DFT results

Calculations on Y$_{3}$CuO$_{6}$ (P-1, No. 2) with LDA yield an average volume per atom of 12.3 A^3/atom.

With r2SCAN, we obtain for MgCu$_{2}$Al (C2/m, No. 12) an average volume per atom of 13.8 A^3/atom.

Calculations on ordered Hf$_{0.5}$Zr$_{0.5}$Cu$_{2}$ (F-43m, No. 216) with vdW-DF yield an average volume per atom of 15.8 A^3/atom.

With PBEsol, we obtain for GaGeP (P3m1, No. 156) an average volume per atom of 21.0 A^3/atom.

With SevenNet-l3i5 (machine-learned potential), we obtain for Sr$_{2}$Zn$_{3}$CdO$_{6}$ (C2, No. 5) an average volume per atom of 13.6 A^3/atom.

Calculations on ordered MgS$_{0.25}$Se$_{0.75}$ (R3m, No. 160) with PET-MAD-S 1.6 (machine-learned potential) yield an average volume per atom of 25.4 A^3/atom.

Calculations on half-Heusler ScAuSn with MS2 yield an average volume per atom of 22.2 A^3/atom. Experiment gives it a volume of 22.04 Å³/atom (diffraction).

Calculations on Cs$_{2}$KRbCa$_{4}$Sb$_{4}$ (I4mm, No. 107) with vdW-DF-cx yield an average volume per atom of 40.9 A^3/atom.

With PET-MAD-S 1.6 (machine-learned potential), we obtain for Tl$_{2}$CdZnF$_{6}$ (P4/mmm, No. 123) (P = 4 GPa) an average volume per atom of 14.9 A^3/atom.

Calculations on LaPd$_{2}$Al (R-3m, No. 166) with LDA yield an average volume per atom of 19.7 A^3/atom.

Calculations on Mo$_{3}$HfCN$_{3}$ (P4mm, No. 99) with MACE-MPA-0 (machine-learned potential) yield an average volume per atom of 11.0 A^3/atom.

With r2SCAN+D3(BJ), we obtain for CdZn$_{3}$S$_{3}$Se (Pmm2, No. 25) an average volume per atom of 21.4 A^3/atom.

Calculations on Ti$_{2}$Cr (Cmcm, No. 63) (under biaxial strain of -0.5% in the (001) plane) with r2SCAN yield an average volume per atom of 15.0 A^3/atom.

With r2SCAN, we obtain for CsRbAuBr (F-43m, No. 216) an average volume per atom of 37.9 A^3/atom.

With PBEsol, we obtain for LaZn$_{3}$ (Pmmn, No. 59) an average volume per atom of 20.0 A^3/atom.

Calculations on Hf$_{2}$TiRh$_{3}$Ni$_{2}$B (Amm2, No. 38) with r2SCAN yield an average volume per atom of 13.6 A^3/atom.